First-principles data

Within GGA-PBE, the lutetium ruthenium telluride Lu7Ru2Te2 in #44 is found to have a ρ_calc of 10.10 g/cm^3, a signed distance to the hull of all other phases (positive above) of -30 meV atom⁻¹, a cohesion energy of 5.00 eV/atom and a DOS at E_F of 0.75 per eV per atom. Within r2SCAN+U, brannerite-type MnV2O6 in C2/m is found to have a ρ_calc of 4.13 g/cm^3 and a signed distance to the hull of all other phases (positive above) of -17 meV atom⁻¹. Within r2SCAN+rVV10, LaLuBi intermetallic in #139 is found to have a computed band-gap energy of 0.00 eV. BCIr2Li2 in #194 was studied in the learned potential PET-MAD, at its own relaxed structure and not DFT's, where its V_atom (MLIP) equals 10.67 A^3/atom, its formation energy calculated with a machine-learned force field (MLFF) equals -0.236 eV/atom and its energy relative to competing phases (MLIP) equals 142 meV atom⁻¹. YB3O6 in C2 was studied in HSE, where its E_f equals -2.86 eV/atom. Within PBEsol+DMFT at 600 K with a fixed double counting, the tantalum manganese silicide TaMnSi in #189 (double counting: fixed, kelvin: 600) is found to have a minimum of the magnetic-ion character at the VBM and at the CBM (DMFT, 0 if gapless or if the gap is set by a wide band) of 0.0 % and a site-averaged persistent magnetic moment μ_Mn in DMFT of 1.2 Bohr magnetons. Within GGA-PBE, the chromium manganese carbide CrMn2C2 in #62 is found to have a mean atomic volume of 8.5 A^3/atom. Measurements on MnSe (P63mc) find a volume of 24.70 Å³/atom (diffraction). MnSe in P42cm was studied in GGA-PBE, where its mean atomic volume equals 21.2 A^3/atom. Within r²SCAN, CsRbCl2 in P4/mmm is found to have an ε_elec from r2SCAN of 2.69. beta′-LiNiO4P was studied in r²SCAN, where its ρ_calc equals 4.01 g/cm^3, its signed distance to the hull of all other phases (positive above) equals -24 meV atom⁻¹ and its cohesion energy equals 5.17 eV/atom. Ag2Fe4S5Se2 in #5 was studied in r²SCAN, where its maximum local moment m_max equals 3.36 Bohr magnetons, its J_s equals 0.00 T and its FM stabilisation energy against the most favourable competing order equals -518 meV per magnetic atom. AsCs4I in #141 was studied in r2SCAN+rVV10, where its mean atomic volume equals 55.5 A^3/atom. Li2CoGa4 in P4/mmm was studied in r²SCAN, where its E_f equals -0.20 eV/atom. Within an optimally tuned hybrid (PBE-based, with a spin-orbit correction), the rubidium tantalum fluoride RbTaF6 in #225 is found to have an offset of the lowest direct gap above the band gap, calculated with the optimally tuned hybrid of 0.00 eV. the zirconium titanium silicide Zr2TiSi6 in #63 was studied in GGA-PBE, where its computed band-gap energy equals 0.00 eV. the strontium chromium selenide SrCr2Se4 in #74 was studied in r²SCAN, where its mean atomic volume equals 24.0 A^3/atom.